hexagonal NbS (P-6m2) ((0001) plane strained biaxially by +1.5%) was studied in r2SCAN meta-GGA, where its (0001) out-of-plane strain equals -0.954 %.
Within GFN1-xTB (tight binding), monoclinic SnGe4Si7 (Cm) (remark: without LO-TO splitting) is found to have a top zone-centre optical mode of 449 1/cm.
rhombohedral Sn4Ge5Si5 (R3m) ((0001) plane strained biaxially by -1%) was studied in r2SCAN meta-GGA, where its strain energy equals 2.605 meV/atom and its average in-plane stress (σ_xx + σ_yy)/2 (tensile > 0) equals -1.594 GPa.
Within HSE06 hybrid DFT, tetragonal RuCoCuAl (P4mm) (remark: doubtful: it includes the strain energy of another functional's geometry) is found to have a formation enthalpy of -0.13 eV/atom.
Within PBEsol+DMFT, tetragonal Rh3NiAl4 (P4/mmm) is found to have a largest persistent d-electron local moment in the paramagnet of 0.080 μB, a max. instantaneous d moment of 1.117 μB and a quasiparticle mass enhancement of 1.141.
tetragonal Hg2Cd2S3Se (P4/mmm) (in the unit cell of Pb2Cd2S3Se) was studied in HSE06 hybrid DFT, where its N(E) within ~0.2 eV of E_F equals 0.153 states/eV per atom.
Within AM05, rhombohedral Sr3Rh7Cu2 (R-3m) is found to have a N(E) within ~0.4 eV of E_F of 1.239 states/eV per atom.
Within HSE06 hybrid DFT, hexagonal Ba3SrTa2O9 (P63/m) (under 9 GPa pressure) is found to have a volume of 15.2 Å3/atom. When Ba3SrTa2O9 (P63/m) at ambient pressure is measured, the volume is 16.35 Å³/atom (diffraction).
Within r2SCAN+rVV10, monoclinic C5Cl3MnO5Sn (P21/c) ((001) plane strained biaxially by +2%) (remark: doubtful) is found to have a hole effective mass m_h* harmonically averaged over directions of 8.369 m_e.
orthorhombic Ag2AsOF5 (Imm2) ((001) plane strained biaxially by +1%) was studied in SevenNet-l3i5 (machine-learned potential), where its volume equals 18.5 Å3/atom.
ZrAu2Al (P63/mmc) (-2.4% biaxial strain in the (0001) plane) was studied in LAK, where its N(E) within ~0.2 eV of E_F equals 0.512 states/eV per atom.
monoclinic ordered Zr0.5Ti0.5S2 (P2/m) was studied in HSE06+D3, where its computed E_g equals 1.08 eV.
cubic perovskite CsMgF3 (initial structure: I4/mcm) was studied in HSE06 hybrid DFT, where its formation enthalpy equals -3.28 eV/atom.
cubic Rb3CoH6 (Fm-3m) (under 3 GPa pressure) was studied in HSE06 hybrid DFT, where its computed lowest direct bandgap equals 4.431 eV and its optical transition energy (median) equals 9.814 eV.
Within r2SCAN meta-GGA, rhombohedral In5Al3P4Sb4 (R3m) ((0001) plane strained biaxially by -0.8%) is found to have an a of 4.264 Å, a unit cell dimension c of 84.80 Å, a calculated density of 4.722 g/cm³, a mean nearest-neighbour distance of 2.553 Å, a shortest In–neighbor distance in the first coordination shell of 2.543 Å and a maximum distance from In to its first-shell neighbors of 2.830 Å.
Within optB88-vdW, tetragonal Lu2InGa2N5 (I4mm) is found to have a computed E_g of 0.41 eV.
Within HSE06+D3, Ca2Al2Se5 (P-3m1) is found to have a computed E_g of 1.76 eV.
Within rev-vdW-DF2, monoclinic Sc2Bi2Sb2Se9 (Cm) is found to have a volume of 27.0 Å3/atom.
Within LDA+SOC, hexagonal Pt2B (P63/mmc) is found to have a computed E_g of 0.00 eV.
trigonal TaNbInB (P-3m1) was studied in GGA-PBEsol (remark: without LO-TO splitting), where its top zone-centre optical mode equals 704 1/cm.
ilmenite-type CaSnO3 ((0001) plane strained biaxially by -4.5%) was studied in TASK, where its electron effective mass m* equals 0.50 m_e.
CuAl2Se4 (R-3m) was studied in HSE06+D3(BJ) (remark: doubtful), where its N(E) within ~0.2 eV of E_F equals 0.232 states/eV per atom.
trigonal BaMnOsO6 (P312) (under biaxial strain of -4.5% in the (0001) plane, other dimensions fixed) was studied in r2SCAN meta-GGA, where its net magnetization equals 0.56 μB/atom.
Within RPA@r2SCAN, orthorhombic YSeCl (Pmmn) is found to have a formation enthalpy of -2.35 eV/atom.
Y5ScFe2O2 (Amm2) (on the lattice of Y5ScGa2O2) was studied in GGA-PBEsol (remark: doubtful), where its mean nearest-neighbour distance equals 2.474 Å and its avg. NN distance at the Fe site (8 neighbors) equals 2.931 Å.
Within r2SCAN meta-GGA, tetragonal Y5Cu4Ga (P4/mmm) is found to have a volume of 21.2 Å3/atom.
tetragonal ordered In2.5Ga0.5S4 (I-4) was studied in GGA-PBEsol, where its volume equals 22.8 Å3/atom.
6H-ZnS (under biaxial strain of +2% in the (10-10) plane, other dimensions fixed) was studied in HSE06 hybrid DFT, where its mean nearest-neighbour distance equals 2.370 Å, its shortest S–neighbor distance in the first coordination shell equals 2.369 Å and its maximum distance from S to its first-shell neighbors equals 2.390 Å.
Within vdW-DF-C09, BaAl2ZrO6 (P21/c) (at 10 GPa) is found to have an electron effective mass m* of 0.82 m_e.
Within mBJ, theta-Al2O3 (sheared by +1.12% between the [100] and [010] axes) is found to have a hole effective mass m_h* harmonically averaged over directions of 4.133 m_e.
Within PET-OMat-S (machine-learned potential), tetragonal CrAl3 (I4/mmm) is found to have a volume of 14.5 Å3/atom.
Within GGA-PBEsol, orthorhombic AuTl (Pnma) is found to have a lowest zone-center optical phonon frequency (negative if imaginary) of 31.10 1/cm.